Simulation summary

formula  space group  method  result  experiment
MnS2  R-3m  rVV10  V/N 19 Å³/atom  MnS2 (Pa-3): volume 18.76 Å³/atom (diffraction)
ScInCaSe3  Cmcm  r²SCAN  hole eff. mass (directional harmonic avg.) 0.835 m_e  -
Au2In2SnSb  R3m  HSE06  V/N 25 Å³/atom  -
ordered Ta0.5Nb0.5Mo3  P4/mmm  r²SCAN  V/N 16 Å³/atom  -